formula  symmetry  system  method  average volume per atom [Å³/atom]  experimental value
hexagonal CaMg₉Co₂ intermetallic  P6/mmm, No. 191  uniaxial [1-100] strain of -0.8%  GGA-PBEsol  22.0  -
Ti3O  P312  +1% biaxial strain in the (0001) plane  CHGNet 0.3.0 (machine-learned potential)  13.8  unstrained Ti3O (P-31c): volume 13.72 Å³/atom (diffraction)
cubic AgCu₂Al intermetallic  F-43m, No. 216  -  GGA-PBEsol  13.6  -
rhombohedral TlAl₇ intermetallic  R-3m, No. 166  -  PET-OMAD-S (machine-learned potential)  18.2  -
hexagonal CMoSZr  P-6m2, No. 187  -0.5% (0001) biaxial strain  PET-MAD-S 1.6 (machine-learned potential)  14.2  -
monoclinic Ge₄NbSi₄Ti₃  C2, No. 5  -  r²SCAN  15.0  -
monoclinic Bi₂Sb₄SeTe₈  Cm, No. 8  -  PET-OMat-S+D3(BJ) (machine-learned potential)  32.0  -
tetragonal Ge₂HfO₆Sn  I4mm, No. 107  P = 6 GPa  GGA-PBEsol  12.8  -
orthorhombic potassium bismuth hafnium oxide KBiHf₂O₆  Pmm2, No. 25  uniaxial [010] strain of +3%  RPBE  15.0  -
CsGaF4  I-4m2  -  LDA  17.5  -
hexagonal Ge₂Ru₆Si  P-6, No. 174  -  GGA-PBE  14.3  -
WP2  C2/m  -  SevenNet-0 (machine-learned potential)  14.9  volume 14.60 Å³/atom (diffraction)
AlN  F-43m  -  MACE-MPA-0+D3(BJ) (machine-learned potential)  10.5  AlN (P63mc): volume 10.43 Å³/atom (diffraction)
Fe5Pt3Ni4  Pm  +2.4% biaxial strain in the (001) plane  MACE-MPA-0 (machine-learned potential)  13.2  -
hexagonal S₃SeW₂  P-6m2, No. 187  15% unlike-species pairs, P-6m2 ordering  PBE+D3(BJ)  18.0  -
HfZrN2  P-6m2  +1.6% biaxial strain in the (0001) plane  GGA-PBEsol  11.9  -
rhombohedral indium gallium aluminum selenide InGa₂AlSe₆  R3, No. 146  uniaxial [0001] strain of -3%  LDA  21.2  -
CuPt-ordered InGaP2  R3m  -  GGA-PBEsol  22.7  -
GeSn3S5Se3  Pm  +1.6% biaxial strain in the (001) plane  PBE+D3(BJ)  23.1  -
InTe  Fm-3m  at 2 GPa  PBEsol+D3  27.5  InTe (Fm-3m) at ambient pressure: volume 29.22 Å³/atom (diffraction)
tetragonal GeMoSi  I4mm, No. 107  uniaxial [001] strain of +0.75%  GGA-PBE  14.7  -
orthorhombic Ge₃Si₂Sn  Imm2, No. 44  +2.4% (001) biaxial strain  GGA-PBEsol  24.0  -
tetragonal strontium titanium nitride SrTiN₂  P4/nmm, No. 129  P = 20 GPa  MACE-MPA-0+D3(BJ) (machine-learned potential)  12.7  -
monoclinic Fe₇Ni intermetallic  C2/m, No. 12  +2% (001) biaxial strain  PET-OMat-S (machine-learned potential)  11.8  -
AgLiTaNbO6  R3  -2% uniaxial strain along [0001]  GGA-PBE  11.9  -
rhombohedral sodium chromium selenide NaCrSe₂  R-3m, No. 166  uniaxial [1-100] strain of -0.75%  MACE-MPA-0 (machine-learned potential)  21.2  unstrained NaCrSe2 (R-3m): volume 20.50 Å³/atom (300 K, diffraction)
monoclinic MoS₂Se₂W  Pm, No. 6  -  SevenNet-l3i5+D3(BJ) (machine-learned potential)  18.3  -
trigonal indium gallium antimonide In₂GaSb₃  P3m1, No. 156  -  MACE-MPA-0 (machine-learned potential)  34.0  -
trigonal indium gallium arsenide InGaAs₂  P3m1, No. 156  -  LDA  24.9  -
Mn2Sb3V3O14  R-3m  -  PBE+U  11.6  -
SrMn2O4  C2/c  +0.5% uniaxial strain along [100]  PET-OMat-S (machine-learned potential)  13.3  -
Sr2TiSnO6  P4/mcc  -  MACE-MPA-0 (machine-learned potential)  12.9  -